Simulation summary

Compound; Symmetry; Functional; Volume [Å³ per atom]; measured
HoPd3S4; Pm-3n; r²SCAN; 18.4; -
lanthanum beryllium scandium sulfide (La3BeScS7); P6_3, hexagonal; HSE; 23.0; -
χ-phase Ti5Re24; -; r²SCAN; 15.2; volume = 15.28 Å³/atom (diffraction)
K3GaS3; P21/c; r²SCAN; 27.9; -